First-principles data

Ca2Ge3O8 (C2/m)
functional: r2SCAN
lowest optical phonon frequency at Γ (imaginary shown as negative): 131.4 cm-1
orientationally averaged electronic relative permittivity εr,∞: 3.401
static refractive index n(0) averaged over directions: 1.844

1T-VS2, +3.38% shear deformation between [11-20] and [0001]
functional: r2SCAN
net magnetic moment μ: 0.33 Bohr magnetons per atom

MgInAlTe4 (I-4)
functional: PBE0-1/3
calculated band-gap energy: 3.36 eV

SnGa2ZnO6 (P-3m1)
functional: rVV10
ΔHf: -1.72 eV atom⁻¹

AgBaF6 (R-3m)
functional: HSE06
ΔHf: -1.92 eV atom⁻¹

theta-Al2Cu (I4/mcm)
functional: r2SCAN
V/N: 14.4 Å3/atom
observed: volume = 14.96 Å³/atom (diffraction)

AlIrOsTi (F-43m)
functional: PBEsol
Voigt–Reuss–Hill shear modulus: 150.6 GPa
aggregate Young's modulus Y (VRH): 379.5 GPa
elastic constant C11: 461.4 GPa
elastic constant C12: 164.7 GPa
elastic constant C44: 152.0 GPa
Poisson's ratio νH in the Hill approximation: 0.260

CdAs2O6 (P-31m)
functional: r2SCAN-L
ΔHf: -1.33 eV atom⁻¹